crystal  space group  case  experiment  theory  remark  result
TiNbMoP3  #146  -  -  GGA-PBEsol  -  density of states within about 0.2 eV of the Fermi energy 0.196 states/eV per atom; G_VRH 125.9 GPa; Hill-averaged Young's modulus 310.7 GPa; second-order elastic constant C11 285.6 GPa; second-order elastic constant C12 102.1 GPa; second-order elastic constant C13 153.5 GPa
Sr3Cu2O5  #71  -  -  vdW-DF2  -  E_form -2.42 eV per atom
Nb5Mo3C4  #8  -  -  PET-MAD-S 1.6 (machine-learned potential)  -  average volume per atom 13.5 Å³/atom
K3RbBeAs2  #160  -  -  r²SCAN  -  average volume per atom 35.4 Å³/atom
Rb2SnH6  #164  -  -  AFQMC  -  atomization energy per atom 2.172 eV per atom
K2ThSnSeS3  #6  -  -  r²SCAN  -  average volume per atom 29.0 Å³/atom
Be2Cd3Te5  I-4m2  -  -  GGA-PBEsol  -  bulk modulus B 48 GPa
NaScCuAgCl6  R3  -  -  r2SCAN+rVV10  -  average volume per atom 22.6 Å³/atom
KLuSe2  #164  -  -  r²SCAN  -  computed energy gap 2.45 eV
LuBrI2  #11  ε_biax = -1.5% in the (010) plane  -  rVV10  -  lowest q = 0 optical phonon frequency ν_opt (minus sign if imaginary) 37.97 1/cm
Sc2SiTe  #166  ε_biax = +2% in the (10-10) plane  -  HSE  -  density of states within about 0.2 eV of the Fermi energy 0.116 states/eV per atom; E(ε) − E(0) 7.659 meV/atom; mean in-plane stress (negative in compression) 2.634 GPa
CrGa2O4  #164  -  -  HSE  -  max. atomic spin moment ms 3.283 Bohr magnetons
K2PbHfTe4  #10  under 0.5 GPa pressure  -  GGA-PBEsol  -  average volume per atom 33.5 Å³/atom
rock salt CaO  -  under 4 GPa pressure  CaO (Fm-3m) at ambient pressure: static permittivity 11.8 (283 K, dielectric measurement at 2 MHz)  LDA  -  static relative permittivity 13.8
SrAuBi  #109  -  -  PET-OMat-S (machine-learned potential)  without LO-TO splitting  highest Γ-point phonon frequency 129 1/cm
HfMoS3Te  #156  -  -  rVV10  doubtful: two programs disagree under rVV10  density of states within about 0.2 eV of the Fermi energy 0.650 states/eV per atom